First-principles data

compound	symmetry	case	functional	remark	calculated direct band gap [eV]	measured
monoclinic ordered Bi2S1.5Te1.5	Cm	+2.4% equibiaxial strain in (100), other strain components zero	PBE+D3(BJ)	-	0.527	unstrained Bi2S1.5Te1.5 (alloy, R-3m): band gap = 0.2 eV (ARPES at 10-80 K)
ScTaO4	P-1	+0.5% uniaxial strain along [100]	PBEsol	-	3.452	-
Zn2SeTe	P-4m2	+1% biaxial strain in the (100) plane	PBE0	-	2.526	unstrained ZnSe0.5Te0.5 (alloy, F-43m): band gap = 2.12 eV
trigonal InAl2BN4	P3m1	-	GW (G₀W₀@PBE)	-	1.985	-
orthorhombic Al4P2BiSb	Pmm2	+1.2% uniaxial deformation along [010]	PBE0	-	1.504	-
tetragonal ordered NaMg0.5Zn0.5As	P-4m2	-	HSE06@PBE	-	1.314	-
rhombohedral GeSb2S2Te2	R-3m	-	vdW-DF2	-	0.173	-
orthorhombic Ga2AlAs3	Imm2	-0.8% uniaxial deformation along [010]	HSE06@PBE	-	1.601	-
orthorhombic AlB2N3	Fmm2	-	r²SCAN	-	4.204	-
β-quartz GeO2	P6_222	-	mBJ	-	5.950	GeO2 (rutile, P42/mnm): band gap = 4.68 eV
rhombohedral ordered LiTa0.5Nb0.5O3	R-3	+1.2% biaxial strain parallel to (0001)	PBEsol0	-	5.069	-
rock-salt ZnO	-	+4.5% biaxial strain parallel to (001)	PBE	-	1.577	unstrained ZnO (P63mc): band gap = 3.2 eV (bulk)
HfZr3Se8	C2/m	+2.4% uniaxial strain along [100], other dimensions held	PBEsol	-	0.289	-
cubic CsPbI3	-	-	GW (G₀W₀@PBE)	-	2.179	-
Ge2NBr	Pmn21	on the lattice of Ge2NCl	HSE06@PBE	-	1.294	-
trigonal ordered InTe0.5Se0.25S0.25	P3m1	-2% biaxial strain parallel to (0001)	HSE06@PBE	-	0.808	-
orthorhombic K2Li2GeSe4	Fddd	-	r²SCAN	-	1.917	-
ScSb3Se3Te3	-	sheet	r²SCAN	-	1.429	-
Sc2In2AlN5	I4mm	+0.8% uniaxial strain along [001]	PBEsol	doubtful: the gap is so narrow that the bands may be crossed or inverted	0.476	-
γ-Li3PO4	-	-1% biaxial strain parallel to (001)	HSE06@PBE	-	7.832	unstrained Li3PO4 (Pnma): optical gap = 8.37 eV (single crystal, 78 K, optical absorption edge at K = 100 cm-1)
Mo4Se5S3	Cm	+1% uniaxial strain along [010]	HSE06@PBE	-	1.889	-
trigonal GeSc4Te7	P-3m1	+1.6% equibiaxial strain in (0001), other strain components zero	HSEsol	-	1.758	-
cubic MgO	Fm-3m	+1% biaxial strain parallel to (001)	HSE06@PBE	-	6.351	unstrained MgO (Fm-3m): band gap = 7.7 eV (direct, optical)
KF	Fm-3m	-	HSE06@PBE	-	8.425	band gap = 10.7 eV (rocksalt)